Formula, Space group, Method, Result, experimental value
B2GeO5, Pna2_1, DFT-HSE06, "calculated smallest direct band-gap energy Eg,dir 7.18 eV", -
AlF6LiRb2, R-3m, DFT-HSE06, "calculated smallest direct band-gap energy Eg,dir 9.70 eV", -
cesium hafnium chloride (Cs2HfCl6), P6_3mc, DFT-r2SCAN, "calculated smallest direct band-gap energy Eg,dir 4.67 eV", "Cs2HfCl6 (Fm-3m): optical gap 5.6 eV (powder, photoluminescence excitation maximum of the intrinsic 375 nm emission)"
octalithium stannate (Li8SnO6), R-3, DFT-r2SCAN, "calculated smallest direct band-gap energy Eg,dir 4.94 eV", -
HI2La, R3m, DFT-HSE06, "calculated smallest direct band-gap energy Eg,dir 4.01 eV; calculated fundamental gap including spin–orbit effects 3.85 eV", -
NaS4ScZn2, Pmn2_1, DFT-HSE06, "calculated smallest direct band-gap energy Eg,dir 3.82 eV", -
AlB2O12P3, P1, DFT-HSE06, "calculated smallest direct band-gap energy Eg,dir 8.20 eV", -
magnesium cyanamide (MgCN2), P6_3/mmc, DFT-HSE06, "calculated smallest direct band-gap energy Eg,dir 5.45 eV; ρ_calc 2.45 g cm⁻³; E_compound − E_competing phases -266 meV atom⁻¹", -
ISn, R-3m, DFT-HSE06, "calculated smallest direct band-gap energy Eg,dir 0.05 eV", -
potassium amide (KNH2), P2_1/m, HSE06+D3, "calculated smallest direct band-gap energy Eg,dir 3.79 eV; ρ_calc 1.84 g cm⁻³; E_compound − E_competing phases -112 meV atom⁻¹", density 1.64 g/cm³ (298 K)
AgS, P3_2, DFT-r2SCAN, "calculated smallest direct band-gap energy Eg,dir 1.54 eV", -
Ca2N2Zn, I4/mmm, DFT-r2SCAN, "calculated smallest direct band-gap energy Eg,dir 1.37 eV", "smallest direct gap 1.9 eV (crystalline Ca2N2Zn, powder)"
indium(I) tetrafluoroborate (InBF4), P4/nmm, DFT-HSE06, "calculated smallest direct band-gap energy Eg,dir 5.50 eV", -
KTlTe3, C2/c, DFT-HSE06, "calculated smallest direct band-gap energy Eg,dir 1.31 eV", -
BrNO2Rb2, C2, DFT-r2SCAN, "calculated smallest direct band-gap energy Eg,dir 3.13 eV", -
Li2PdCl4, C2/m, DFT-HSE06, "calculated smallest direct band-gap energy Eg,dir 2.84 eV", -
BaBr3Tl, R-3, DFT-HSE06, "calculated smallest direct band-gap energy Eg,dir 4.35 eV", -
KTe2Y, R-3m, r2SCAN+rVV10, "calculated smallest direct band-gap energy Eg,dir 2.55 eV", -
BaK3SbTe, Pmma, DFT-HSE06, "calculated smallest direct band-gap energy Eg,dir 1.06 eV", -
Ag2CCdO4, Pmn2_1, r2SCAN+rVV10, "calculated smallest direct band-gap energy Eg,dir 0.47 eV", -
F8Hg3O2Ta2, P2_1/c, DFT-HSE06, "calculated smallest direct band-gap energy Eg,dir 2.84 eV", -
BCsS2, R-3c, DFT-r2SCAN, "calculated smallest direct band-gap energy Eg,dir 3.17 eV", -
bismuth indate (BiInO3), R3c, DFT-HSE06, "calculated smallest direct band-gap energy Eg,dir 4.43 eV", -
KS2Sb, C2/c, DFT-HSE06, "calculated smallest direct band-gap energy Eg,dir 2.25 eV", "band gap 1.67 eV (polycrystal, 300 K, database entry flagged as not calculated)"